Crystal  Symmetry  System  Functional  Remark  Result  experiment
cubic Laves phase YFe₂  -  -  rev-vdW-DF2  -  lattice constant a 7.197 Å  a = 7.36 Å
vacancy-ordered double perovskite Cs2SnBr6  Fm-3m  -  r²SCAN+D3  -  mean atomic volume 35.4 Å3/atom  -
Ca2Ge  Pnma  on the r2SCAN structure  HSE06 with spin-orbit coupling  -  calculated band gap 0.73 eV  -
CaMgSi  #62  -  HSEsol  -  Debye characteristic temperature 517 K  -
CaAl4O7  C2/c  -  revPBE  -  mean atomic volume 13.1 Å3/atom  volume 12.32 Å³/atom (diffraction)
wurtzite-stannite Cu₂ZnSiS₄  -  based on the r2SCAN crystal structure  r²SCAN0  -  calculated band gap 3.63 eV  optical gap 3.25 eV (orthorhombic wurtz-stannite, optical band edge)
C15 TmPt₂  -  -  HSE06+D3  -  lattice constant a 7.472 Å  a = 7.556 Å (diffraction)
Nb  #229  -  r²SCAN+D3  -  net magnetization 0.00 μB per atom  -
delafossite CuFeO₂  -  -  revTPSS  -  lattice constant a 3.014 Å; cell parameter along the c axis 17.199 Å  a = 3.04, c = 17.15 Å (delafossite)
sillenite-type Bi₁₂GeO₂₀  -  -  HSE06+D3  -  static dielectric constant ε0 32.0  static permittivity 40 (sillenite, 298 K)
Pt  Fm-3m  -  DFT-PBEsol  -  bulk modulus B 288 GPa  bulk modulus 279 GPa
pyrite-type RuO₂  -  -  DFT-PBE  -  formation energy per atom -0.95 eV atom⁻¹  RuO2 (P42/mnm): formation enthalpy -72.8 kcal/mol, or -1.05 eV/atom (298 K)
NaSi₃BO₈  #2  -  DFT-PBEsol  -  mean atomic volume 11.5 Å3/atom  volume 11.30 Å³/atom (diffraction)
W5B21  P63/m  -  BEEF-vdW  -  formation energy per atom -0.22 eV atom⁻¹  -
zincblende GaSb  -  -  rev-vdW-DF2  -  longitudinal velocity of sound 3.97 km s⁻¹; transverse sound velocity 2.32 km s⁻¹; Debye characteristic temperature 246 K  longitudinal speed of sound 4.3 km/s, transverse speed of sound 2.52 km/s, Debye temperature 266 K (zincblende, 300 K)
NaBa₄Sb₃O₁₂  #229  -  PBE+D3  -  mean atomic volume 14.4 Å3/atom  volume 14.18 Å³/atom (298 K, diffraction)
AlI₃  #14  -  B3LYP  it relaxed far from the starting structure  calculated band gap 4.74 eV  -
α-CdSO₄  -  -  HSEsol  -  lattice constant a 6.477 Å; b-axis length 4.713 Å; cell parameter along the c axis 4.741 Å  a = 6.558, b = 4.698, c = 4.719 Å (diffraction, on the paper's own axes)
YTe₃  #63  -  r²SCAN0  -  mean atomic volume 30.3 Å3/atom  -
dwornikite (NiSO₄·H₂O)  -  -  r²SCAN0  -  shear modulus (isotropic average) 35.6 GPa; polycrystalline Young's modulus E 91.1 GPa; aggregate Poisson's ratio 0.281; c11 169 GPa; c12 73.4 GPa; c13 40.8 GPa  -
β-MnS  #216  -  AM05  -  m_spin(Mn) 3.67 μ_B  ordered moment 5 μB (β, for Mn, 4.7 K)
h-HoMnO₃  -  -  BLYP  -  bulk modulus B 148 GPa  -
AlV4S8  F-43m  -  HSE06+D3  -  mean atomic volume 17.3 Å3/atom  -
kagome Fe₃Sn₂  #166  -  PBE+D3  -  longitudinal velocity of sound 4.83 km s⁻¹; transverse sound velocity 2.74 km s⁻¹; Debye characteristic temperature 361 K  -